Computed values

FeNiB (Ima2) (pressure: 16 GPa) was studied in SCAN, where its computed band-gap energy equals 0.00 eV. Within PBE0@PBE, Mg7PbSe6Te2 (Amm2) is found to have a computed Eg (direct) of 3.301 eV. Within DFT-PBE, Au2AgSn2 (I41/amd) is found to have a DOS near EF (about ±0.2 eV) of 0.349 states/eV per atom. KCdBi (P4/nmm) was studied in SevenNet-0 (machine-learned potential), where its frequency of the lowest Γ-point optical mode (negative values denote imaginary frequencies) equals 43.61 cm⁻¹. Within PBE+U, RbMnAsO4 (Pnma) is found to have an average volume per atom of 20.3 Å3/atom. Within HSE06@PBE, ordered Sn0.5Si0.5O2 (Cmmm) is found to have a computed band-gap energy of 3.66 eV. GdScO3 (Pnma) (-0.8% uniaxial strain along [010]) was studied in DFT-PBEsol (remark: doubtful), where its hole eff. mass (directional harmonic avg.) equals 1.029 m₀. Hf2Ti3N5 (R-3m) was studied in DFT-PBE, where its lattice parameter along the a axis equals 3.109 angstrom, its lattice constant c equals 37.60 angstrom, its theoretical density equals 9.033 g cm⁻³, its nearest-neighbor distance averaged over all atoms equals 2.176 angstrom, its shortest N nearest-neighbour distance equals 2.138 angstrom and its maximum distance from N to its first-shell neighbors equals 2.223 angstrom. cinnabar (mercury(II) sulfide) (P3221) (biaxially strained by -0.75% in the (10-10) plane) was studied in PET-MAD-S 1.6+D3(BJ) (machine-learned potential), where its frequency of the lowest Γ-point optical mode (negative values denote imaginary frequencies) equals 39.36 cm⁻¹. Within revTPSS, Ge4C (I-4m2) is found to have a heat of formation of 0.40 eV/atom. PbCd5Se5Te (Cm) was studied in DFT-PBEsol, where its heat of formation equals -0.46 eV/atom. V3Sb2 (R-3m) was studied in MACE-MPA-0 (machine-learned potential), where its average volume per atom equals 17.9 Å3/atom. Within DFT-PBEsol, cubic BaPbO3 (Pm-3m) is found to have an average volume per atom of 15.8 Å3/atom. As measured, BaPbO3 (C2/m) has a volume of 15.47 Å³/atom (diffraction). Pt2Si (P-62m) was studied in DFT-PBE, where its DOS near EF (about ±0.2 eV) equals 0.200 states/eV per atom. Within WC, YPtIn (P-62m) is found to have a DOS near EF (about ±0.2 eV) of 0.666 states/eV per atom. TiPtPd2Si4 (Pm) (+6.75% [010]/[001] shear strain) was studied in DFT-PBE, where its nearest-neighbor distance averaged over all atoms equals 2.480 angstrom, its shortest Si nearest-neighbour distance equals 2.458 angstrom and its maximum distance from Si to its first-shell neighbors equals 2.836 angstrom. NaCl-type rubidium bromide (pressure: 3 GPa) was studied in DFT (LDA), where its computed Eg (direct) equals 4.204 eV. Experiment gives RbBr (NaCl structure, Fm-3m) at ambient pressure a band gap of 7.2 eV. Within SevenNet-l3i5 (machine-learned potential), InNaO (P4/mmm) is found to have an average volume per atom of 16.5 Å3/atom. NbSnS2Se2 (P3m1) was studied in PBE+D3(BJ), where its computed band-gap energy equals 0.00 eV. Within DFT-PBE, Tl2Li2SnS4 (Ibam) is found to have a heat of formation of -0.72 eV/atom. Within DFT-PBEsol, Pb2TiSnO6 (I4mm) is found to have a lattice parameter along the a axis of 5.657 angstrom, a lattice constant c of 8.085 angstrom, a theoretical density of 8.690 g cm⁻³ and a nearest-neighbor distance averaged over all atoms of 2.076 angstrom. Within PET-OMat-S (machine-learned potential), Mg3S2Se (P3m1) is found to have a heat of formation of -1.35 eV/atom. Within RPBE, Be2ZnCd3SSe5 (P3m1) is found to have an effective mass of electrons of 0.13 m₀. Al4S3Se3 (P2/m) was studied in PBE0@PBE, where its computed band-gap energy equals 1.96 eV.